We ran HSE06 hybrid DFT on the strontium hafnium oxide SrHfO3 (R-3) (+1% (0001) biaxial strain) and found that its calculated lowest direct bandgap is 6.114 eV. Measurements on SrHfO3 (Pnma) find a band gap of 6.1 eV (film, spectroscopic ellipsometry).
When Ga2PN (P-4m2) is calculated with HSE06 hybrid DFT, the calculated lowest direct bandgap is 0.335 eV.
When Pb4SSe2Te (P2/m) is calculated with HISS, the calculated lowest direct bandgap is 0.683 eV.
We ran HSE06 hybrid DFT on ordered AlAs0.5Sb0.5 (Pmn21) (1.5 GPa) and found that its calculated lowest direct bandgap is 1.389 eV.
We ran DD-r²SCANH on ordered Sc0.625In0.375N (Immm) and found that its calculated lowest direct bandgap is 2.050 eV.
When 3R-MoTe2 (R3m) is calculated with GW (G0W0 from HSE06), the calculated lowest direct bandgap is 1.580 eV. As measured, MoTe2 (P63/mmc) has a smallest direct gap of 1.06 eV (roughly, as the A exciton's energy, at an unstated temperature, by spectroscopic ellipsometry, on exfoliated multilayer flakes).
We ran DD-RSH-CAM on In5Ga2P5As2 (R3m) (at 2 GPa) and found that its calculated lowest direct bandgap is 1.030 eV.
When ordered AlP0.5As0.5 (P21/m) (keeping the Ga2PAs lattice) is calculated with HSE06 hybrid DFT, the calculated lowest direct bandgap is 0.949 eV.
We ran HSE06 hybrid DFT on Ga2SeTe2 (Imm2) and found that its calculated lowest direct bandgap is 1.960 eV. In the lab, Ga2SeTe2 (defect zincblende with ordered vacancy planes, F-43m) shows a band gap of 1.22 eV (optical transmission and reflectance).
We ran PBE0-1/3 on LiO (C2/m) (-3.6% uniaxial strain along [010], other dimensions held) and found that its calculated lowest direct bandgap is 6.824 eV. As measured, unstrained LiO (P63/mmc) has an optical gap of 3.0 eV (powder, 295 K, UV/Vis diffuse reflectance).
We ran r²SCAN+rVV10 on Ti2Ni2GeSi (R3m) (keeping the Ti2Pt2GeSi lattice) and found that its calculated lowest direct bandgap is 1.058 eV.
When the calcium aluminum carbide CaAl2C2 (P-3m1) (8 GPa) is calculated with M06-SX, the calculated lowest direct bandgap is 2.997 eV.
When the potassium sodium antimonide KNa2Sb (Fm-3m) is calculated with GW (G0W0 from PBE), the calculated lowest direct bandgap is 1.590 eV. When KNa2Sb (Fm-3m) is measured, the band gap is 1.0 eV (cubic, AlCu2Mn type, p-type).
When the hafnium platinum titanium sulfide HfPtTi2S8 (P3m1) is calculated with HSE06 hybrid DFT, the calculated lowest direct bandgap is 1.169 eV.
When ordered Ge0.25Si0.75 (C2/m) is calculated with DFT-LDA, the calculated lowest direct bandgap is 0.800 eV.
When BaZnAsI (R-3m) is calculated with HSE06+D3, the calculated lowest direct bandgap is 1.043 eV.